Calculated properties

Within HSE06@PBE, Ag2PbGeTe4 (space group Ama2) (-2.4% biaxial strain in the (001) plane) is found to have a calculated E_g^dir of 0.944 eV.
Within HSE06@PBE, WO3 (space group P4/nmm) (+3% shear strain between [001] and [110]) is found to have a calculated E_g^dir of 2.182 eV. As measured, unstrained WO3 (P21/c) has a smallest direct gap of 3.5 eV (direct optical gap, photoelectrochemical).
Si5GeN8 (space group Pm) was studied in PBE0@PBE, where its calculated E_g^dir equals 6.363 eV.
Within GFN1-xTB (tight binding), AuCu5I6 (space group P3m1) (-2% biaxial strain in the (11-20) plane) is found to have a calculated E_g^dir of 1.934 eV.
AlB2N3 (space group Fmm2) (at 1.5 GPa) was studied in r²SCAN, where its calculated E_g^dir equals 2.710 eV.
Within GGA-PBE, TaNbO5 (space group Pmn21) (-1.5% biaxial strain in the (010) plane) is found to have a calculated E_g^dir of 3.045 eV.
rock-salt LiCl (space group Fm-3m) (+2% uniaxial strain along [111]) was studied in BLYP, where its calculated E_g^dir equals 6.044 eV. Measurements on unstrained LiCl (rock salt, Fm-3m) find a band gap of 9.4 eV (mostly low-temperature values).
rutile HfO2 (space group P42/mnm) was studied in LDA+U, where its calculated E_g^dir equals 3.866 eV. When HfO2 (phase not stated) is measured, the smallest direct gap is 5.9 eV.
Within HSE06@PBE, ordered W0.25Mo0.75S2 (space group Cm) (-1% uniaxial strain along [010]) is found to have a calculated E_g^dir of 2.112 eV.
ordered Mg0.25Zn0.75O (space group P3m1) (-0.5% biaxial strain in the (0001) plane) was studied in HSE06@PBE, where its calculated E_g^dir equals 2.996 eV. Experimentally, Mg0.25Zn0.75O (alloy, P63mc) has a band gap of 3.83 eV (film, optical absorption).
MgZnW2O8 (space group P2) (+2% biaxial strain in the (001) plane) was studied in r²SCAN, where its calculated E_g^dir equals 3.500 eV.
Within r2SCAN+rVV10, RuO4 (space group C2/c) is found to have a calculated E_g^dir of 2.650 eV.